First-principles data

Ru2Co2Ni (space group P2/m) / rVV10 (remark: doubtful: it includes the strain energy of another functional's geometry) / energy of formation: 0.18 eV/atom
ZrGe (space group Cmcm) / OFR2 / theoretical band gap: 0.00 eV; vs observed: ZrGe (Pnma): band gap 0 eV (metallic, no gap)
stannite Ag2ZnSiS4 / B3PW91 / theoretical smallest direct gap: 2.800 eV; vs observed: Ag2ZnSiS4 (Pc): optical gap 3.28 eV
Pt2Mo-type VNi2 (space group Immm) / DFT-PBEsol / volume: 11.0 Å³/atom; vs observed: volume 11.57 Å³/atom (diffraction)
AuAgCl6 (space group R-3), biaxial ε∥ = -0.5%, (0001) plane / DFT-HSE06 / lowest optical phonon at the zone centre (negative if imaginary): 55.16 cm⁻¹
Fe3Si (space group I4/mmm) / PBEsol+DMFT / largest lasting moment of a d shell in the paramagnet: 2.294 μB / largest instantaneous moment of a d shell: 2.573 μB
HfZrCN (space group Pmma) / DFT-HSE06 (remark: doubtful: it includes the strain energy of another functional's geometry) / energy of formation: -1.30 eV/atom
RbNa2TaSe4 (space group I-42m) / SCAN+rVV10 / mean electron mass: 1.03 m_e
WMoSi4C6 (space group P3m1) / BLYP (remark: doubtful: it includes the strain energy of another functional's geometry) / energy of formation: 0.06 eV/atom
H4SnAs2F2 (space group C2/m) / DFT (LDA) / density of states within about 0.2 eV of the Fermi level: 0.025 states/eV per atom
CuScAl4O8 (space group R3m) / DFT-PBEsol (remark: doubtful) / static permittivity: 11.0
Ga2AlP2As (space group P-3m1) / DFT-r2SCAN (remark: without LO-TO splitting) / top optical phonon: 283 cm-1
Ga2AlAsSb2 (space group I-4m2) / DFT-PBEsol / energy of formation: 0.02 eV/atom
KClF2 (space group C2/m) / DFT-PBEsol / lattice constant a: 7.539 Å / lattice constant b: 4.305 Å / lattice constant c: 5.628 Å / density: 2.108 g/cm³ / mean distance to the nearest neighbour: 2.066 Å / mean distance from Cl to its 2 nearest neighbours: 1.866 Å
BaZnO2 (space group Cmcm), at 5 GPa / rigid-ion Morse (force field) / volume: 14.7 Å³/atom; vs observed: BaZnO2 (P3121) at ambient pressure: volume 17.00 Å³/atom (diffraction)
Mg2NiCu (space group Fm-3m) / optPBE-vdW / density of states within about 0.2 eV of the Fermi level: 0.429 states/eV per atom / mean Fermi velocity: 7.840 10⁵ m/s
CaSiF6 (space group R-3) / vdW-DF3-opt1 / energy of formation: -3.62 eV/atom; vs observed: CaSiF6 (tetragonal): formation enthalpy -2824 kJ/mol (298.15 K)
Ta2WMoN4 (space group P3m1) / PBEsol+DMFT / theoretical band gap: 0.00 eV
YPd2Al3 (space group P6/mmm), biaxial ε∥ = +3%, (10-10) plane / HISS / theoretical band gap: 0.00 eV
MgCd2Zn2Te5 (space group Imm2) / DFT-PBEsol / bulk modulus: 43 GPa
Y3PdZn2 (space group P-3m1) / HSE12s (remark: without LO-TO splitting) / top optical phonon: 170 cm-1
Zr5Zn (space group P-62m), +0.75% shear strain between [1-100] and [11-20] / DFT-r2SCAN / density of states within about 0.2 eV of the Fermi level: 0.848 states/eV per atom / energy relative to the unstrained cell: 0.182 meV/atom / shear stress: 0.354 GPa
Bi3AlSe6 (space group R3m) / HSE06+D3(BJ) / volume: 25.4 Å³/atom
fluorite-type PtSn2 / BEEF-vdW / density of states within about 0.2 eV of the Fermi level: 0.378 states/eV per atom / mean Fermi velocity: 8.942 10⁵ m/s